Simulation summary

With rev-vdW-DF2, we obtain for the tin aluminum tantalum oxide Sn₂AlTaO₆ in R3̄ a volume of 16 Å³ per atom.
Calculations on intermetallic Nb₈Os in I4/mmm with r2SCAN yield a density of 9.884 g/cm³, a mean distance to the nearest neighbour of 2.798 Å, a lattice constant a of 9.811 Å, a lattice constant c of 3.258 Å and a mean distance from the Os site to its 8 nearest neighbours of 2.784 Å.
With r2SCAN, we obtain for Ba₂HFBr₂ in P4̄m2 a mean electron effective mass of 0.55 electron masses.
Calculations on the titanium niobium molybdenum oxide TiNbMo₂O₆ in R3 (constrained to the TiVMo₂O₆ lattice) with HSE06 yield a largest spin moment on one atom of 1.894 μB.
With LDA, we obtain for Rn in Im3̄m (under 1.5 GPa pressure) a theoretical band gap of 4.4 eV.
Calculations on ordered Mg₀.₂₅Hg₀.₅Zn₀.₂₅Te in P4̄m2 (-0.5% uniaxial deformation along [001]) with HSE06 yield a mean electron effective mass of 0.08 electron masses.
Calculations on CuScSSe in C2/m with PET-OMAD-S (machine-learned potential) yield a bulk modulus of 68 GPa.
Calculations on MoTaS4 in P-6m2 (-1.5% uniaxial strain along [0001]) with r2SCAN-L yield a density of states within about 0.2 eV of the Fermi level of 0.414 states/eV per atom.
With RPA@r2SCAN, we obtain for GaSCl in Amm2 a formation energy of -0.9 eV per atom.
With PET-OMat-S (machine-learned potential), we obtain for the samarium iron silicide SmFeSi in P4/nmm a formation energy of -0.6 eV per atom.
Calculations on intermetallic PdCuAuIn in Pmmm with LDA yield a density of states within about 0.2 eV of the Fermi level of 0.372 states/eV per atom and a mean Fermi velocity of 7.508 10⁵ m/s.
Calculations on intermetallic Pd₅Al₃ in Cmmm with EAM (force field) (remark: doubtful: it relaxed to a cell whose proportions differ from the given one's by over 8%) yield a bulk modulus of 136 GPa.
Calculations on the niobium cobalt silicide Nb₅CoSi₂ in P4̄m2 with r2SCAN yield an elastic constant C33 of 397.4 GPa, an elastic constant C44 of 53.18 GPa, a Poisson's ratio (Hill average) of 0.317, a longitudinal speed of sound in a polycrystal of 6.265 km/s, a transverse speed of sound in a polycrystal of 3.240 km/s and an elastic Debye temperature of 432.5 K.
Calculations on the cesium zinc arsenide CsZn₄As₃ in P4/mmm with TPSS (remark: doubtful: it includes the strain energy of another functional's geometry) yield a formation energy of -0.3 eV per atom.
Calculations on SnHf₄S₉Se in P3m1 with rev-vdW-DF2 yield a theoretical smallest direct gap of 1.316 eV.
With SevenNet-0 (machine-learned potential), we obtain for the zirconium lead oxide Zr₃PbO in Cmcm a formation energy of -1.1 eV per atom.
With HSE06, we obtain for Y2Ni3ZnGe4 in P-4m2 (at 4 GPa) a theoretical band gap of 0.0 eV.
With PBEsol, we obtain for a free-standing 2D crystal of BiSb₃SeTe₅ (remark: doubtful) an electron affinity of 4.3 eV.
With MACE-MPA-0 (machine-learned potential), we obtain for intermetallic Fe₂Pd₈Ru in C2/m a formation energy of 0.0 eV per atom.
Calculations on intermetallic LuPt₅ in P6/mmm with PBEsol yield a formation energy of -0.6 eV per atom.
With HSE06, we obtain for Mo₂NbSiC₄ in P3m1 (P3m1-ordered, unlike-pair fraction 10%) a theoretical band gap of 0.0 eV.
With r2SCAN, we obtain for the nickel antimonide Ni₃Sb₄ in C2/m (under 5 GPa pressure) a density of states within about 0.2 eV of the Fermi level of 0.451 states/eV per atom.
Calculations on VSn₂S₄Te₂ in Cm with rev-vdW-DF2 yield a theoretical band gap of 0.0 eV.
Calculations on InAg₂SeS₂ in Cc with MACE-MPA-0 (machine-learned potential) yield a volume of 26 Å³ per atom.
With r2SCAN+D3(BJ), we obtain for CH₆BF₄N₃ in R3m (under 6 GPa pressure) a hole mass (harmonic mean over directions) of 2.590 m_e.
Calculations on intermetallic Co₂Rh₃Al₃ in P4/mmm with r2SCAN (remark: without LO-TO splitting) yield a highest zone-center phonon frequency of 384 cm⁻¹.
With PET-OMat-S (machine-learned potential), we obtain for Ni5Cu2 in Immm a formation energy of 0.0 eV per atom.
With HSE06, we obtain for VSc₂AsO₈ in I4̄ a theoretical smallest direct gap of 4.209 eV and a median energy of the optical transitions of 8.640 eV.
With optPBE-vdW, we obtain for Pu2O2S in P-3m1 (+1.6% uniaxial strain along [0001]) a volume of 18 Å³ per atom. Experiment gives unstrained Pu2O2S (P-3m1) a volume of 18.13 Å³/atom (diffraction).
With evGW0@r2SCAN, we obtain for C₁₆H₂Br₂F₁₀N₄ in P1̄ (under 6 GPa pressure) a theoretical smallest direct gap of 3.918 eV.
Calculations on intermetallic TaRhCoPt in Pmmm (-1% uniaxial deformation along [001]) with PBEsol yield a longest distance from Ta to its first shell of neighbours of 2.708 Å and a mean transverse strain of 0.334 %.
With rev-vdW-DF2, we obtain for the lithium calcium chloride LiCaCl₃ in Cmc2₁ (applied [001]–[010] shear of +3.38%) an energy relative to the unstrained cell of 1.125 meV/atom and a shear stress of 0.478 GPa.